With PET-OMAD-S (machine-learned potential), we obtain for hafnon (HfSiO4) an average lattice thermal conductivity at 300 K of 19.59 W m⁻¹ K⁻¹, a phonon thermal conductivity κph in the plane normal to c at 300 K of 18.14 W m⁻¹ K⁻¹, a lattice thermal conductivity parallel to c (300 K) of 22.51 W m⁻¹ K⁻¹ and an isotropic average of the lattice thermal conductivity tensor at 300 K in the absence of isotopic disorder of 19.73 W m⁻¹ K⁻¹. As measured, HfSiO4 (I41/amd) has a thermal conductivity of 11 W/(m K) (polycrystal, 295 K).
With DFT (PBEsol), we obtain for LaMn2AlGaB in P4mm a density ρ of 6.446 g/cm^3, an average nearest-neighbor distance of 2.306 angstrom, a lattice parameter along the a axis of 4.011 angstrom, a c of 5.704 angstrom and a mean bond length between the B site and its 4 nearest neighbours of 2.007 angstrom.
With DFT (PBEsol), we obtain for LiMgAuSe2 in Pccm a static dielectric constant ε0 of 13.6.
With PET-OMat-S+D3(BJ) (machine-learned potential), we obtain for BaAlSnH in P3m1 an enthalpy of formation of -0.53 eV atom⁻¹.
With DFT (LDA), we obtain for NbTa2Ru3 in Cmmm a N(E) within ~0.4 eV of EF of 0.969 states/eV per atom.
With PET-OMat-S (machine-learned potential), we obtain for FeRhF6 in R-3 an atomic volume of 13.0 Å3/atom.
With DFT (r2SCAN), we obtain for Nb3Co2Cu in P-3m1 (under uniaxial strain of +2% in the [11-20] direction, other dimensions fixed) a min. optical phonon freq. at Γ (imag. as negative) of 107.6 cm^-1.
With rVV10, we obtain for Mg4Cl3FAt4 in I-42m an atomic volume of 27.9 Å3/atom.
With DFT (r2SCAN), we obtain for InAl2N3 in I-4m2 (under uniaxial strain of +3% in the [110] direction, other dimensions fixed) a ΔE vs. the undeformed cell of 8.482 meV atom⁻¹ and a uniaxial stress (tension positive) of 7.836 GPa.
Calculations on SrW2Si2C in P4/mmm with SOGGA11 (remark: without LO-TO splitting) yield a maximum zone-center phonon frequency (no LO-TO splitting) of 602 cm^-1.
Calculations on YRhC2 in Amm2 with DFT (PBEsol) yield an enthalpy of formation of -0.38 eV atom⁻¹.
With DFT (r2SCAN), we obtain for ordered Ga0.75Al0.25P0.5Sb0.5 in Amm2 a calculated direct band gap of 0.571 eV.